Computed values

Crystal; Symmetry; Case; observed; Theory; Remark; Result
cubic perovskite BaMoO₃; Pm3̄m, No. 221; biaxially strained by -1% in the (110) plane; -; DFT (PBEsol); doubtful: the k-mesh, or the interpolation on it, may be too coarse; electronic density of states near the Fermi level (within about 0.2 eV) 0.367 states/eV per atom
trigonal Ga₂AlAs₂Sb; P3m1, No. 156; -; -; DFT (PBEsol); -; mean atomic volume 25 Å³ per atom
Ag5In3Bi4; Pmm2; on the lattice of Ag5In3Sb4; -; DFT (PBEsol); -; "average nearest-neighbor distance 2.948 angstrom; mean first-shell distance ⟨R⟩ for the Bi site 3.104 angstrom"
trigonal In₄GaAlSb₆; P3m1, No. 156; -; -; r2SCAN meta-GGA; -; ΔEf -0.2 eV/atom
ZrSSe; P3m1; -; -; optB88-vdW; -; calculated minimum direct band gap 1.208 eV
SnSSe; -; sheet; -; LAK; doubtful; electron affinity χ 4.9 eV
rhombohedral MnIrPt₄Al₂; R3̄m, No. 166; -; -; DFT (PBEsol); -; total magnetic moment per atom 0.5 Bohr magnetons per atom
orthorhombic Sn; Imma, No. 74; -; -; RPBE; -; electronic density of states near the Fermi level (within about 0.4 eV) 0.529 states/eV per atom
TaWS₂Se₂; -; two-dimensional structure, under an in-plane biaxial strain of +1.5%; -; PW91; doubtful; workfunction 5.8 eV
orthorhombic ordered Sc₀.₆Al₀.₂Ga₀.₂N; Imm2, No. 44; +2.25% equibiaxial strain in (010), other strain components zero; -; HSE06 hybrid DFT; -; calculated band gap 2.0 eV
orthorhombic ordered Ge₀.₅Si₀.₅O₂; Cmmm, No. 65; [001] axis strained uniaxially by +1.2%; -; HSE06@PBE; -; calculated minimum direct band gap 4.908 eV
Al2SiO5; Cmcm; -; Al2SiO5 (Pnma): band gap = 9.1 eV (single crystal, XPS valence edge plus core-level electron energy loss onset); PBE+D3; -; calculated band gap 5.6 eV